Task: estimate the AM05 result for chalcopyrite ZnGeAs₂.
Answer: bulk modulus K 66 GPa

Experiment gives Mn2Sb (P4/nmm) an ordered moment of 2.13 μB (single crystal, for Mn, single-crystal neutron diffraction extrapolated to 0 K).
Task: estimate the r2SCAN+D3 result for tetragonal Mn2Sb [P4/nmm] (remark: D3 may have made this false).
Answer: local spin moment on Mn 4.25 μ_B

Q: What does LAK give for Nb3Au [Pm-3n]?
A: The formation energy is -0.1 eV per atom.

Experiment gives LaVO4 (P21/c) b = 7.283 Å (powder XRD at ambient pressure, on the paper's own axes).
Q: What does rVV10 give for monoclinic LaVO₄ [P2₁/c, #14]?
A: The cell parameter a is 6.789 angstrom, the cell length b is 7.340 angstrom, the c-axis length is 8.464 angstrom and the lattice parameter β is 125.92 °.

Task: estimate the r2SCAN+D4 result for orthorhombic DyFeO₃ (remark: in its own antiferromagnetic order; 4f moments left out).
Answer: net magnetic moment μ 0.0 μ_B/atom

In the lab, CaNb2O6 (Pbcn) shows a formation enthalpy of -2675.2 kJ/mol (298 K).
Q: What does revTPSS give for columbite-type CaNb₂O₆?
A: The formation energy is -2.9 eV per atom.

Task: estimate the LDA result for spinel MnV₂O₄ (remark: in the listed cell's axes, as a mean over any domains of the calculated F-43m structure).
Answer: elastic stiffness constant C11 244 GPa, elastic stiffness constant C12 196 GPa, elastic stiffness constant C13 196 GPa, elastic stiffness constant C33 244 GPa, elastic stiffness constant C44 16.2 GPa and elastic stiffness constant C66 16.2 GPa

In experiments on GaAs (F-43m), the shear modulus is 47 GPa (polycrystal, 298 K), the Young's modulus is 118 GPa, the Poisson's ratio is 0.24, the C11 is 118.8 GPa (single crystal, 300 K) and the C12 is 53.8 GPa (cubic, single crystal).
Q: What does vdW-DF3-opt2 give for cubic GaAs?
A: The aggregate shear modulus is 41.3 GPa, the Young's modulus of a randomly oriented polycrystal is 102 GPa, the polycrystalline Poisson's ratio ν is 0.235, the elastic stiffness constant C11 is 102 GPa, the elastic stiffness constant C12 is 45.2 GPa and the elastic stiffness constant C13 is 45.2 GPa.